{"compound": "tetragonal Sr2NiMoO6", "method": "r2SCAN meta-GGA", "modulus of elasticity in shear [GPa]": 61, "E-modulus [GPa]": 162}
{"compound": "corundum-type Ga2O3", "method": "r2SCAN+rVV10", "modulus of elasticity in shear [GPa]": 106, "E-modulus [GPa]": 277, "measured": "Ga2O3 (C2/m): shear modulus 79.9 GPa (single crystal, resonant ultrasound spectroscopy); Ga2O3 (R-3c): Young's modulus 283.4 GPa (film, (0001) face, nanoindentation)"}
{"compound": "WAl", "space_group": "P4/nmm", "method": "r2SCAN meta-GGA", "modulus of elasticity in shear [GPa]": 124, "E-modulus [GPa]": 308}
{"compound": "monoclinic Bi2 Ca1 O4", "space_group": "C2/c", "method": "r2SCAN meta-GGA", "modulus of elasticity in shear [GPa]": 21, "E-modulus [GPa]": 52}
{"compound": "monoclinic Co1 Ge2 Sc2", "space_group": "C2/m", "method": "r2SCAN meta-GGA", "modulus of elasticity in shear [GPa]": 69, "E-modulus [GPa]": 171}
{"compound": "orthorhombic N4 Ti2 Zr1", "space_group": "Cmcm", "method": "r2SCAN meta-GGA", "modulus of elasticity in shear [GPa]": 167, "E-modulus [GPa]": 413}
{"compound": "MgZn15Si8O40", "space_group": "P1", "method": "r2SCAN meta-GGA", "modulus of elasticity in shear [GPa]": 32, "E-modulus [GPa]": 86}
{"compound": "tetragonal Re1 Sb5 Zr10", "space_group": "I422", "method": "r2SCAN meta-GGA", "modulus of elasticity in shear [GPa]": 58, "E-modulus [GPa]": 150}
{"compound": "orthorhombic Cu1 Sn2 Sr1", "space_group": "Cmcm", "method": "r2SCAN meta-GGA", "modulus of elasticity in shear [GPa]": 30, "E-modulus [GPa]": 75}
{"compound": "orthorhombic Na4 Se4 Si1", "space_group": "Pnma", "method": "r2SCAN meta-GGA", "modulus of elasticity in shear [GPa]": 12, "E-modulus [GPa]": 30}
{"compound": "tetragonal Se1 Ta1 Ti1", "space_group": "P4/nmm", "method": "r2SCAN+rVV10", "modulus of elasticity in shear [GPa]": 49, "E-modulus [GPa]": 119}
{"compound": "cubic Al3 N4 Ti1", "space_group": "Pm-3m", "method": "r2SCAN meta-GGA", "modulus of elasticity in shear [GPa]": 210}
{"compound": "Ag8CoSn3Te4S8", "space_group": "Fmm2", "method": "r2SCAN+rVV10", "modulus of elasticity in shear [GPa]": 11, "E-modulus [GPa]": 30}
{"compound": "monoclinic Ga7 Li2", "space_group": "Cm", "method": "r2SCAN meta-GGA", "modulus of elasticity in shear [GPa]": 45, "E-modulus [GPa]": 106}
{"compound": "monoclinic Nb1 O4 Ru1", "space_group": "C2/m", "method": "r2SCAN meta-GGA", "modulus of elasticity in shear [GPa]": 78, "E-modulus [GPa]": 210}
{"compound": "orthorhombic Al4 Y3", "space_group": "Immm", "method": "r2SCAN meta-GGA", "modulus of elasticity in shear [GPa]": 52, "E-modulus [GPa]": 124}
{"compound": "monoclinic Ca1 Mg3 O12 Si4", "space_group": "C2", "method": "r2SCAN meta-GGA", "modulus of elasticity in shear [GPa]": 66, "E-modulus [GPa]": 163}
{"compound": "tetragonal Ga2 Ge1 Te1", "space_group": "I-42d", "method": "r2SCAN+rVV10", "modulus of elasticity in shear [GPa]": 34, "E-modulus [GPa]": 84}
{"compound": "rhombohedral P2 Pr3", "space_group": "R-3m", "method": "r2SCAN+D4", "modulus of elasticity in shear [GPa]": 31, "E-modulus [GPa]": 77}
{"compound": "hexagonal Rh2 Sn2 Zn3", "space_group": "P6_3/mmc", "method": "r2SCAN meta-GGA", "modulus of elasticity in shear [GPa]": 41, "E-modulus [GPa]": 110}
{"compound": "triclinic Cu7 Lu24 Mo1 O48", "space_group": "P1", "method": "r2SCAN+U", "modulus of elasticity in shear [GPa]": 70, "E-modulus [GPa]": 182}
{"compound": "triclinic Ga2 Ge1 O5", "space_group": "P-1", "method": "r2SCAN meta-GGA", "modulus of elasticity in shear [GPa]": 85, "E-modulus [GPa]": 217}
{"compound": "Zr2Mo3Ir", "space_group": "P63/mmc", "method": "r2SCAN meta-GGA", "modulus of elasticity in shear [GPa]": 67, "E-modulus [GPa]": 183}
{"compound": "trigonal ordered Rb1.5Na0.5WO4", "space_group": "P-3m1", "method": "r2SCAN+rVV10", "modulus of elasticity in shear [GPa]": 18, "E-modulus [GPa]": 47}